DFT results

Compound	Symmetry	System	expt.	Theory	ΔE_f [eV atom⁻¹]
YInTiO5	C2/c	-	-	DFT-r2SCAN	-3.02
Ga5Ge3	C2/m	spin polarization neglected	-	DFT-r2SCAN	0.04
TiFe2	Fd-3m	-	TiFe2 (P63/mmc): formation enthalpy -81.6 kJ/mol (298 K, solution calorimetry in liquid Al)	DFT-PBEsol	-0.30
Au3IrOF4	P-3	-	-	DFT-r2SCAN	-0.93
GaSn3Sb	C2/m	-	-	r2SCAN+rVV10	-0.04
NiAl5O6(OH)6	Pmc21	-	-	r2SCAN+U	-2.30
LuCr4Si2	Pnnm	-	-	DFT-r2SCAN	-0.32
AcCoO3	Pm-3m	-	-	r2SCAN+U	-2.54
LaMnAlO4	Pnma	-	-	r2SCAN+U	-3.13
LiPaUO6	Pbcn	-	-	DFT-r2SCAN	-3.33
MgFeGe	Pnnm	-	-	DFT-r2SCAN	0.04
YScHfSe5	P2/c	-	-	r2SCAN+rVV10	-1.87
Ti2NiB3	Pmmm	-	-	DFT-r2SCAN	-0.92
K2Na3B3	P-4m2	-	-	DFT-r2SCAN	-0.01
MgZn2Be2Te5	R3m	-	-	r2SCAN+rVV10	-0.55
CoGaAl	Cmmm	-	-	DFT-r2SCAN	-0.30
VTeF	R-3m	-	-	r2SCAN+rVV10	-1.65
LaAgRuO4	P21/c	-	-	DFT-r2SCAN	-1.75
Sr3LaScN4	P21/c	-	-	DFT-r2SCAN	-1.16
Cu6ZnSn	P21/m	-	-	DFT-r2SCAN	-0.01
InRu2O6	P42/mnm	-	-	DFT-r2SCAN	-1.29
FeInIrS5	P2/m	-	-	HSE06+D3	-0.60
GeRuSiO6	P-31m	-	-	DFT-r2SCAN	-1.79
Nb6Mn6BeSi5	P-62m	-	-	DFT-r2SCAN	-0.54
Cr2Si	P42/mmc	-	-	r2SCAN+rVV10	-0.13
Sb4Se5S	P21/c	-	-	r2SCAN+rVV10	-0.29
In3B4	C2/m	-	-	DFT-PBEsol	0.07
SrSn6	R-3m	-	-	r2SCAN+rVV10	-0.23
Sr4S3	R-3m	-	-	DFT-r2SCAN	-2.10
MgZnScAlSe5	R3m	-	-	optB86b-vdW	-1.08
AgCo2InTe6	P21	-	-	r2SCAN+rVV10	-0.16
Ca5GeP2	C2	-	-	DFT-r2SCAN	-1.08